## Sr₂MgPt₄Ge₃ [P-4m2]
r2SCAN meta-GGA results
states at the Fermi level: 0.53 per eV per atom

## In2SiS3 [P-1]
r2SCAN+rVV10 shifted to the HSE06 gap results
refractive index at 589 nm (at 36° from a): 3.07
refractive index at 589 nm (at 23° from b): 3.42
refractive index at 589 nm (at 49° from c): 3.81

## Rb₂WCl₆ [C2/m]
r2SCAN+U+rVV10 results
Curie Weiss temperature: -9.7 K

## Ba₂GdSbO₆ [R-3]
r2SCAN meta-GGA results
calculated band gap: 4.62 eV
experiment: Ba2GdSbO6 (Fm-3m): band gap 4.46 eV (UV-Vis reflectance)

## CuCoIrO₆ [P-1]
r2SCAN+U results
states at Fermi level with spin-orbit coupling: 0.44 per eV per atom

## Ba₂LaBiO₆ [I4/m]
r2SCAN meta-GGA results
gap slope with pressure: 34.4 meV/GPa
calculated gap slope with log volume: -3.89 eV
calculated least direct gap slope with log volume: -6.84 eV
hydrostatic bulk modulus: 113 GPa

## LiTlAgCl3 [P21/m]
r2SCAN+SOC results
valence spin splitting: 0.00 meV
valence spin splitting coefficient α: 0.00 eV Å
conduction spin splitting: 0.00 meV
conduction spin splitting coefficient α: 0.00 eV Å

## V₂Te₂O₇F₂ [P-1]
r2SCAN+U+rVV10 shifted to the HSE06 gap results
onset of direct absorption at 1 per μm: 3.78 eV
calculated onset above band gap: 0.19 eV
onset of direct absorption at 10 per μm: 5.38 eV
direct absorption at 589 nm: 0.00 per μm
efficiency of an ideal solar cell 0.5 μm thick by direct absorption: 0.3 %

## K₅CaTaP₄ [Cc]
r2SCAN+rVV10 results
calculated least direct gap with spin-orbit coupling: 1.64 eV

## C₂₀H₁₃Br₂P [P-1]
r2SCAN+rVV10 results
electron mass (at 14° from b): 2.2 m_e
electron mass (at 22° from a): 3.7 m_e
electron mass (at 18° from the normal to the ab plane): 9.0 m_e

## TaNi₄Ir [F-43m]
r2SCAN meta-GGA results
mean spins with what they induce (Ni): 0.37 μB
mean spins with what they induce (Ir): 0.19 μB

## La₂H₄Se [R-3m]
r2SCAN meta-GGA results
mean Bader charge (La): 1.87 e
mean Bader charge (H): -0.63 e
mean Bader charge (Se): -1.22 e

## Ca₂YPd₂ [P4/mbm]
r2SCAN meta-GGA results
resistivity times mean free path along worst axis: 25.3 ×10⁻¹⁶ Ω m²

## ThGeO₄ [I4₁/a]
HSE06 hybrid DFT results
calculated least direct gap: 6.08 eV
calculated band gap with spin-orbit coupling: 6.03 eV
calculated least direct gap with spin-orbit coupling: 6.03 eV

## AcBeThN₃ [P2₁/m]
r2SCAN shifted to the HSE06 gap results
refractive index at 589 nm (at 15° from c): 2.72
refractive index at 589 nm (at 26° from a): 2.82
refractive index at 589 nm (along b): 2.87

## BaNbS₃ [P6₃/mmc]
r2SCAN meta-GGA results
shear modulus: 13.0 GPa
Young's modulus: 36.0 GPa
Poisson ratio: 0.39
density: 4.57 g/cm³
hydrostatic bulk modulus: 51.9 GPa
universal anisotropy index: 25